Computed values

evGW0 run on orthorhombic ClO3PbV (Pnma), r2SCAN+rVV10 optimized structure finished: calculated E_gap = 4.07 eV [experiment: band gap = 2.25 eV (powder, diffuse reflectance)]
HSE06 run on tetragonal F2O5Pa2Rb3 (I4/mmm) finished: calculated E_gap = 0.13 eV
HSE06 run on tetragonal spinel MnO4V2 (I41/a) finished: calculated E_gap = 2.79 eV
GW (G₀W₀@r²SCAN) run on monoclinic AgO8ScSe2 (C2/m) finished: calculated E_gap = 5.35 eV
HSE06 run on orthorhombic Cr3O16P4 (Cccm) finished: calculated E_gap = 0.60 eV
HSE06 run on cubic Ba2CaNbO6 (Fm-3m) finished: calculated E_gap = 0.19 eV
HSE06 run on rhombohedral Cl12CuSc7 (R-3) finished: calculated E_gap = 0.14 eV
HSE06 run on Na3CaPu2S6 (C2/m) finished: calculated E_gap = 1.19 eV